DFT (r2SCAN) run on BaTh(BO3)2 (space group R-3c) finished: volume = 15.0 Å^3/atom
DFT-PBE run on PbI2 (space group P21/c) finished: volume = 44.5 Å^3/atom; vs expt.: PbI2 (R-3m): volume = 41.84 Å³/atom (diffraction)
DFT-PBE run on Ti2VRh3As3 (space group I-4m2) finished: enthalpy of formation = -0.71 eV per atom
hybrid DFT (HSE06) run on Rb2MnTe2 (space group Ibam) finished: theoretical Eg = 3.15 eV
rev-vdW-DF2 run on YTeI (space group Pmmn) finished: enthalpy of formation = -1.44 eV per atom
DFT (r2SCAN) run on LaTiNbO6 (space group C2) finished: enthalpy of formation = -3.38 eV per atom
DFT (r2SCAN) run on ThNi2Ge2 (space group I4/mmm) finished: magnetization M = 0.00 Bohr magnetons per atom
r2SCAN+U run on LiMnBO3 (space group P-1) finished: maximum local magnetic moment = 4.14 μ_B, Js = 0.00 T, FM stabilisation energy against the most favourable competing order = -6 meV per magnetic atom
DFT (r2SCAN) run on YGaWO6 (space group P312) finished: magnetization M = 0.00 Bohr magnetons per atom
a Pourbaix diagram (r2SCAN, with tabulated energies of ions and oxides) run on Be4Te3Se (space group P-4m2) finished: peak proportion of atoms other than oxygen and hydrogen passing into solution or the gas phase in the −0.7 to 0.7 V window at pH 7 = 50 %, V(O-containing solid products)/V(parent) at maximum ΔG_pbx over −0.7 to 0.7 V, pH 7 = 0.3, maximum Pourbaix decomposition energy at pH 7 from −0.7 to 0.7 V = 2.20 eV per atom
DFT (r2SCAN) run on Re2B (space group I4/mcm) finished: crystal density = 18.46 g cm⁻³, cohesive energy = 7.29 eV per atom, density of states at the Fermi energy = 0.382 per eV per atom
DFT (r2SCAN) run on RbBF4 (space group I41/amd), gap: HSE06, wavelength: 280, thickness: 500 finished: theoretical Kane energy EP of the lowest direct interband transition = 0.00 eV
DFT (r2SCAN) run on MgNiIrGa (space group F-43m) finished: bulk elastic modulus = 168 GPa
DFT (r2SCAN) run on MnTlAs (space group P4/nmm) finished: theoretical Eg = 0.00 eV
r2SCAN+U run on Mn2GeO4 (space group Pbam) finished: volume = 10.3 Å^3/atom
r2SCAN+rVV10 run on K3Ag3Sb2 (space group R-3m) finished: volume = 30.1 Å^3/atom
DFT-PBE run on Cs5CoO4 (space group I-4) finished: maximum local magnetic moment = 2.67 μ_B, Js = 0.13 T, absolute spin polarisation at the Fermi level = 86 %, FM stabilisation energy against the most favourable competing order = 18 meV per magnetic atom
G0W0 from HSE06 run on NiMnI4 (space group R-3m) finished: smallest same-spin direct gap from G0W0 on top of HSE06 = 3.42 eV, splitting between majority- and minority-spin conduction band edges in HSE06-based G0W0 = 0.76 eV, G0W0 quasiparticle band gap with an HSE06 starting point = 3.25 eV, splitting between majority- and minority-spin valence band edges in HSE06-based G0W0 = 0.21 eV
DFT (r2SCAN) run on WRu8Pt (space group Amm2) finished: crystal density = 14.22 g cm⁻³, decomposition energy (negative if stable) = 21 meV/atom, cohesive energy = 6.44 eV per atom, density of states at the Fermi energy = 0.75 per eV per atom
hybrid DFT (HSE06) run on Rb3NaBe2F8 (space group P-3m1) finished: enthalpy of formation = -3.17 eV per atom
r2SCAN+rVV10 run on Cs4CuHgO4 (space group C2/c) (remark: the magnetic order is undecided) finished: magnetization M = 0.10 Bohr magnetons per atom
r2SCAN+rVV10 run on NaZn4Sb3 (space group P63/mmc) finished: crystal density = 5.53 g cm⁻³, decomposition energy (negative if stable) = 45 meV/atom, cohesive energy = 2.16 eV per atom, density of states at the Fermi energy = 0.12 per eV per atom
r2SCAN+U run on Mg3NiFe2O8 (space group R-3m) finished: crystal density = 4.33 g cm⁻³, decomposition energy (negative if stable) = 59 meV/atom
r2SCAN+U fit to orders run on ε-FeO(OH) (space group Pmn21), transition: Néel finished: Weiss constant from a fit to ordered spin states = -860 K, magnon bandwidth from energy mapping = 75 meV, magnon velocity from energy mapping = 24.6 km/s; vs expt.: FeO(OH) (β, I4/m): Curie-Weiss temperature = -640 K